Benchmark for BaCu2GeSe4 (P3221)

Band gap. Calculations give 1.72 eV with HSEsol. Measurements give 1.88 eV (powder).